Simulation summary

rev-vdW-DF2 predicts that SnZrSe₄ (P2/m, no. 10) has a density of 5.615 g/cm³, a mean distance to the closest neighbouring atom of 2.711 angstrom, a cell parameter a of 6.064 angstrom, a lattice parameter b of 3.793 angstrom, a c of 6.765 angstrom and an angle between the a and c axes of the conventional cell of 92.04 °.
DFT (PBE) predicts that Ti₂HfPb₃O₉ (Pmm2, no. 25) has a density of 8.284 g/cm³, a mean distance to the closest neighbouring atom of 2.032 angstrom, a cell parameter a of 3.987 angstrom, a lattice parameter b of 11.85 angstrom and a c of 4.413 angstrom.
DFT (PBEsol) gives NbMgO₃ (Pm-3m, no. 221) a density of 4.450 g/cm³, a mean distance to the closest neighbouring atom of 2.139 angstrom, a cell parameter a of 3.950 angstrom and an average Mg-site bond length (12 nearest neighbors) of 2.793 angstrom.
DFT (PBE) gives NbVC₂ (P-6m2, no. 187) a density of 6.637 g/cm³, a mean distance to the closest neighbouring atom of 2.171 angstrom, a cell parameter a of 2.963 angstrom, a c of 5.525 angstrom and an average V-site bond length (6 nearest neighbors) of 2.142 angstrom.
DFT (r2SCAN) predicts that PdCu5Sn6 (P-3m1) has a density of 8.349 g/cm³, a mean distance to the closest neighbouring atom of 2.615 angstrom, a cell parameter a of 4.121 angstrom, a c of 15.37 angstrom and an average Pd-site bond length (8 nearest neighbors) of 2.719 angstrom.
DFT (PBEsol) predicts that ordered CuS₀.₈Se₀.₂ (R3m, no. 160) has a density of 5.004 g/cm³, a mean distance to the closest neighbouring atom of 2.227 angstrom, a cell parameter a of 3.620 angstrom, a c of 46.05 angstrom and an average Cu-site bond length (4 nearest neighbors) of 2.248 angstrom.
PBE+D3(BJ) predicts that Li₂H₂PCl (Pm, no. 6) has a density of 1.699 g/cm³, a mean distance to the closest neighbouring atom of 1.916 angstrom, a cell parameter a of 3.678 angstrom, a lattice parameter b of 3.426 angstrom, a c of 6.385 angstrom and an angle between the a and c axes of the conventional cell of 91.18 °.
DFT (PBEsol) predicts that Bi₄Mg₄YbBa (C2/m, no. 12) has a density of 6.604 g/cm³, a mean distance to the closest neighbouring atom of 3.001 angstrom, a cell parameter a of 17.78 angstrom, a lattice parameter b of 4.802 angstrom, a c of 8.278 angstrom and an angle between the a and c axes of the conventional cell of 117.7 °.
DFT (PBE) predicts that PbSb2P2I2 (R3m) has a density of 6.217 g/cm³, a mean distance to the closest neighbouring atom of 2.936 angstrom, a cell parameter a of 3.975 angstrom, a c of 44.88 angstrom and an average Pb-site bond length (3 nearest neighbors) of 2.780 angstrom.
DFT (PBEsol) predicts that Ag₄BaPSb (R3m, no. 160) has a density of 7.784 g/cm³, a mean distance to the closest neighbouring atom of 2.756 angstrom, a cell parameter a of 4.579 angstrom, a c of 25.43 angstrom and an average Ba-site bond length (14 nearest neighbors) of 3.578 angstrom.
DFT (PBE) gives Al₃N₂P (Imm2, no. 44) a density of 2.905 g/cm³, a mean distance to the closest neighbouring atom of 1.985 angstrom, a cell parameter a of 3.344 angstrom, a lattice parameter b of 10.14 angstrom, a c of 4.716 angstrom and an average distance from the Al site to its first coordination shell of 1.948 angstrom.
DFT (PBEsol) gives GaSrSb (R3, no. 146) a density of 5.174 g/cm³, a mean distance to the closest neighbouring atom of 2.819 angstrom, a cell parameter a of 10.17 angstrom, a c of 12.00 angstrom and an average Ga-site bond length (3 nearest neighbors) of 2.602 angstrom.
DFT (PBE) gives CdMg₁₄Sb (P-6m2, no. 187) a density of 2.623 g/cm³ and an average Cd-site bond length (12 nearest neighbors) of 3.174 angstrom.
In the lab, CdGa2O4 (spinel, Fd-3m) shows a density of 6.62 g/cm³ (X-ray density). DFT (PBEsol) gives cadmium gallium oxide (Cc, no. 9) a density of 5.646 g/cm³, a mean distance to the closest neighbouring atom of 1.892 angstrom, a cell parameter a of 5.277 angstrom, a lattice parameter b of 8.455 angstrom, a c of 8.328 angstrom and an angle between the a and c axes of the conventional cell of 90.18 °.
DFT (r2SCAN) predicts that NbHfCN (P2/m, no. 10) has a density of 10.75 g/cm³ and a mean distance to the closest neighbouring atom of 2.244 angstrom.
DFT (PBE) gives BaZrS3 (P63/mmc) a density of 4.146 g/cm³, a mean distance to the closest neighbouring atom of 2.745 angstrom, a cell parameter a of 6.929 angstrom, a c of 6.257 angstrom and an average S-site bond length (2 nearest neighbors) of 2.565 angstrom.
In experiments on BiAlO3 (perovskite, R3c), the density is 8.201 g/cm³ (from unit-cell volume). DFT (PBE) predicts that BiAlO3 (R-3c) has a density of 8.518 g/cm³, a mean distance to the closest neighbouring atom of 2.024 angstrom, a cell parameter a of 5.415 angstrom, a c of 13.08 angstrom and an average Bi-site bond length (3 nearest neighbors) of 2.391 angstrom.
rev-vdW-DF2 predicts that GePbCSn (R3m, no. 160) has a density of 7.034 g/cm³, a mean distance to the closest neighbouring atom of 2.358 angstrom, a cell parameter a of 4.058 angstrom, a c of 20.39 angstrom and an average Pb-site bond length (3 nearest neighbors) of 2.444 angstrom.
As measured, Ge3N4 (Fd-3m) has a density of 6.57 g/cm³ (γ, spinel) and a = 8.213 Å (γ, spinel). DFT (PBEsol) predicts that gamma-trigermanium tetranitride (Fd-3m, no. 227) has a density of 6.528 g/cm³, a mean distance to the closest neighbouring atom of 1.924 angstrom, a cell parameter a of 8.230 angstrom and a minimum Ge–neighbor distance d_min of 1.897 angstrom.
DFT (PBEsol) predicts that KLaMoO4 (P4/nmm) has a density of 5.531 g/cm³, a mean distance to the closest neighbouring atom of 2.127 angstrom, a cell parameter a of 3.973 angstrom, a c of 12.85 angstrom and an average Mo-site bond length (5 nearest neighbors) of 1.966 angstrom.
DFT (PBEsol) predicts that CSi₃ (R3m, no. 160) has a density of 2.802 g/cm³, a mean distance to the closest neighbouring atom of 2.042 angstrom, a cell parameter a of 3.327 angstrom, a c of 35.71 angstrom and an average C-site bond length (4 nearest neighbors) of 1.975 angstrom.
As measured, LiInSe2 (orthorhombic, Pna21) has a density of 4.47 g/cm³. DFT (PBEsol) gives lithium selenoindate (R-3m, no. 166) a density of 5.502 g/cm³, a mean distance to the closest neighbouring atom of 2.758 angstrom, a cell parameter a of 3.896 angstrom, a c of 19.26 angstrom and an average In-site bond length (6 nearest neighbors) of 2.752 angstrom.
DFT (PBEsol) gives ZrGe₃O₈ (Cm, no. 8) a density of 5.263 g/cm³, a mean distance to the closest neighbouring atom of 1.897 angstrom, a cell parameter a of 10.34 angstrom, a lattice parameter b of 3.785 angstrom, a c of 7.546 angstrom and an angle between the a and c axes of the conventional cell of 110.9 °.
In the lab, CuBr (zincblende, F-43m) shows a density of 5.169 g/cm³ (single crystal, 300 K, X-ray density). PBE+D3(BJ) gives copper monobromide-IV a density of 5.628 g/cm³, a mean distance to the closest neighbouring atom of 2.516 angstrom, a cell parameter a of 3.817 angstrom and a minimum Cu–neighbor distance d_min of 2.516 angstrom.
DFT (PBE) gives Zn₂Cu₃O₅ (R-3m, no. 166) a density of 6.766 g/cm³, a mean distance to the closest neighbouring atom of 2.139 angstrom, a cell parameter a of 3.034 angstrom, a c of 37.07 angstrom and an average Cu-site bond length (6 nearest neighbors) of 2.144 angstrom.
DFT (PBE) gives AlSc4N5 (R-3m) a density of 4.225 g/cm³, a mean distance to the closest neighbouring atom of 2.206 angstrom, a cell parameter a of 3.138 angstrom, a c of 38.27 angstrom and an average Al-site bond length (6 nearest neighbors) of 2.137 angstrom.
As measured, SiC (R3m) has a = 3.073, c = 52.78 Å (21R (ccchcch stacking), hexagonal axes). As measured, SiC (α, P63mc) has a density of 3.15 g/cm³ (single crystal, whisker). DFT (PBEsol) predicts that 21R-carborundum has a density of 3.216 g/cm³, a mean distance to the closest neighbouring atom of 1.886 angstrom, a cell parameter a of 3.081 angstrom, a c of 52.89 angstrom and a minimum Si–neighbor distance d_min of 1.886 angstrom.
DFT (PBEsol) predicts that CuInCo₂ (Cm, no. 8) has a density of 9.438 g/cm³, a mean distance to the closest neighbouring atom of 2.482 angstrom, a cell parameter a of 8.611 angstrom, a lattice parameter b of 2.792 angstrom, a c of 4.467 angstrom and an angle between the a and c axes of the conventional cell of 103.9 °.
DFT-LDA predicts that AlZn (P4/mmm) has a density of 5.005 g/cm³, a mean distance to the closest neighbouring atom of 2.593 angstrom, a cell parameter a of 3.438 angstrom, a c of 2.593 angstrom and an average Al-site bond length (14 nearest neighbors) of 2.927 angstrom.
In experiments on unstrained InSb (F-43m), the density is 5.78 g/cm³ (300 K). DFT (r2SCAN) predicts that zinc-blende indium monoantimonide (F-43m, no. 216) (-1.5% biaxial strain in the (001) plane) has a density of 5.656 g/cm³, a mean distance to the closest neighbouring atom of 2.826 angstrom, a shortest bond length from Sb to its first coordination sphere of 2.826 angstrom, a largest Sb–ligand distance in the first coordination shell of 2.826 angstrom and a strain along the (001) plane normal of 1.492 %.
PBE+D3(BJ) gives Cu4SeTe3 (P4mm) a density of 7.307 g/cm³, a mean distance to the closest neighbouring atom of 2.533 angstrom, a cell parameter a of 3.771 angstrom, a c of 11.44 angstrom and an average Cu-site bond length (8 nearest neighbors) of 2.611 angstrom.
In the lab, Cd2SrAs2 (P-3m1) shows a = 4.46, c = 7.42 Å. DFT (r2SCAN) predicts that Cd₂SrAs₂ (P-3m1, no. 164) has a density of 5.913 g/cm³, a mean distance to the closest neighbouring atom of 2.823 angstrom, a cell parameter a of 4.483 angstrom, a c of 7.460 angstrom and an average Cd-site bond length (4 nearest neighbors) of 2.759 angstrom.